We ran MACE-MPA-0 (machine-learned potential) on NaLaTi2O6 in Pmm2 (at 7.5 GPa) and found that its volume is 11.5 Å³/atom.

When low quartz (SiO2) is calculated with Vashishta (force field), the volume is 12.6 Å³/atom. When SiO2 (P3121) is measured, the volume is 13.03 Å³/atom (diffraction).

When Ge3S2Se in No. 139 is calculated with DFT-PBEsol, the volume is 19.8 Å³/atom.

When CoCu in Cmmm is calculated with DFT-PBE, the density of states within about 0.2 eV of the Fermi level is 0.963 states/eV per atom, the mean Fermi velocity is 3.272 10⁵ m/s, the spin polarisation near the Fermi level is -65.43 % and the largest spin moment on one atom is 1.637 μB.

We ran DFT (LDA) on fluorite CdF2 and found that its volume is 12.4 Å³/atom. Experimentally, it has a volume of 13.03 Å³/atom (diffraction).

We ran DFT-PBE on CsTiBr3 in No. 194 (+3% uniaxial strain along [1-100], other dimensions held) and found that its density of states within about 0.2 eV of the Fermi level is 0.751 states/eV per atom, its spin polarisation near the Fermi level is 82.42 %, its largest spin moment on one atom is 1.155 μB, its energy relative to the unstrained cell is 1.311 meV/atom and its uniaxial stress, positive in tension is 0.510 GPa.

We ran DFT-PBE on a sheet of GaSb (remark: doubtful) and found that its density of states within about 0.2 eV of the Fermi level is 0.210 states/eV per atom.

We ran DFT-PBE on Sr2SnTiO6 in No. 123 and found that its volume is 13.0 Å³/atom.